{"formula": "LiBaF3", "sg": "Pm-3m", "xc": "r²SCAN+rVV10", "calculated least direct gap [eV]": 7.37, "observed": "optical gap = 10.08 eV (single crystal, VUV absorption edge)"}
{"formula": "CsHoZnTe3", "sg": "Cmcm", "case": "after r2SCAN+rVV10 structural relaxation", "xc": "mTASK", "remark": "4f levels left out", "calculated band gap [eV]": 2.63, "observed": "band gap = 2.12 eV (approximate value)"}
{"formula": "BaCrO4", "sg": "Pnma", "xc": "r2SCAN", "cohesive energy [eV per atom]": 5.38}
{"formula": "Bi2Fe4O9", "sg": "Pbam", "xc": "r²SCAN+rVV10", "remark": "in its own antiferromagnetic order", "magnetic moment [μB/atom]": 0.00}
{"formula": "BaHo2ZnO5", "sg": "Pnma", "xc": "RPBE", "remark": "of the electrons alone, at long wavelengths", "refractive index": 2.12, "birefringence": 0.0222}
{"formula": "zircon-type HoVO4", "xc": "revPBE+D3", "formation energy [eV/atom]": -2.94}
{"formula": "K2Ca(CO3)2", "sg": "R-3m", "xc": "HSE06", "elastic constant C33 [GPa]": 48.5, "elastic constant C44 [GPa]": 14.2, "elastic constant C66 [GPa]": 40.8}
{"formula": "C15 ScCo2", "xc": "AM05", "spin moment of Sc [μB]": 0.00, "spin moment of Co [μB]": 0.00}